| formula | space group | system | theory | remark | result | observed |
|---|---|---|---|---|---|---|
| monoclinic MoMn2Al8 | C2/m | - | PBE | - | largest on-site spin moment 1.540 μB | - |
| monoclinic MnPS3 | C2/m | - | LDA+U | - | largest on-site spin moment 4.387 μB | ordered moment 4.43 μB (for Mn, by neutron diffraction) |
| orthorhombic LuCrO3 | - | at a pressure of 9 GPa | PBE+U | not the ground state | largest on-site spin moment 2.804 μB | LuCrO3 (Pnma): ordered moment 2.76 μB (for Cr, at 1.5 K, by neutron diffraction, on a powder) |
| orthorhombic CsMnSnF7 | Cmcm | - | r2SCAN | - | largest on-site spin moment 4.640 μB | - |
| monoclinic CaNiSi2O6 | C2/c | uniaxial strain ∥ [001]: -2% | r2SCAN | - | largest on-site spin moment 1.711 μB | - |
| tetragonal CsVF6 | P42/mcm | - | PBE+U | - | largest on-site spin moment 0.000 μB | - |
| monoclinic ordered MnSe0.5Te0.5 | P2/m | uniaxial strain ∥ [001]: -3% | r2SCAN | - | largest on-site spin moment 4.356 μB; energy relative to the unstrained structure 7.126 meV per atom; axial stress under uniaxial loading (tensile positive) -3.581 GPa | - |
| trigonal YCoTeO6 | P-31c | - | r2SCAN | - | largest on-site spin moment 0.000 μB | - |
| monoclinic CdCrGeO5 | C2/c | - | r2SCAN | - | largest on-site spin moment 2.190 μB | - |
| SrPbNd4O8 | Amm2 | +1.5% biaxial strain in the (010) plane | PBE | - | largest on-site spin moment 2.887 μB; mean in-plane stress (negative in compression) 2.712 GPa | - |
| orthorhombic FeTaO4 | F222 | under uniaxial strain of +1.6% in the [100] direction, other dimensions fixed | PBEsol | - | largest on-site spin moment 3.718 μB; energy relative to the unstrained structure 3.232 meV per atom; axial stress under uniaxial loading (tensile positive) 5.613 GPa | unstrained FeTaO4 (P42/mnm): ordered moment 2.96 μB (for Fe, 77 K) |
| hexagonal VMnFe4 | P-6m2 | - | rev-vdW-DF2 | doubtful | largest on-site spin moment 2.807 μB | - |